First-principles data

formula  symmetry  case  method  remark  result  measured
MoS2  P-6m2  -  rVV10  -  V/N 20.0 A^3/atom  MoS2 (R3m): volume 17.61 Å³/atom (diffraction)
orthorhombic Lu2 Mg1 O4  Cmce  keeping the MgLa2O4 lattice  HSE06  -  computed minimum direct band gap 4.353 eV  -
orthorhombic Al1 Ga2 Ge2 Ir1 Sc3  Amm2  -  HSE06  -  heat of formation -0.94 eV per atom  -
monoclinic Cd1 I6 Sr2  C2/m  -  rVV10  -  lowest ω_opt(Γ) (< 0 if imaginary) 13.61 cm^-1  -
trigonal Mo1 Se3 Te1 Ti1  P3m1  -  r2SCAN+rVV10  -  DOS near EF (about ±0.2 eV) 0.357 states/eV per atom  -
tetragonal La3 Zn2  I4/mmm  -  MACE-MPA-0 (machine-learned potential)  -  lowest ω_opt(Γ) (< 0 if imaginary) 48.41 cm^-1  -
monoclinic Ge1 Si1 Sn2  C2  +2.4% [100] uniaxial strain, lateral dimensions fixed  GFN1-xTB (tight binding)  without LO-TO splitting  highest-frequency Γ mode without LO–TO splitting 429 cm^-1  -
cubic Al6 Cu1 Rh1  Fm-3m  -  TM  -  V/N 14.3 A^3/atom  -
Ag2CuSn  P2/m  on the lattice of Ag2CuAl  HSE06  -  computed VBM–CBM gap 0.00 eV  -
hexagonal Br2 I1 Sc1  P63/mmc  keeping the TlBr2I lattice  MACE-MPA-0 (machine-learned potential)  without LO-TO splitting  highest-frequency Γ mode without LO–TO splitting 156 cm^-1  -
monoclinic Au1 Ca1 O2  C2/m  -  TASK  -  computed minimum direct band gap 2.203 eV  -
ScRuNiIn  F-43m  -  LDA  -  heat of formation -0.40 eV per atom  -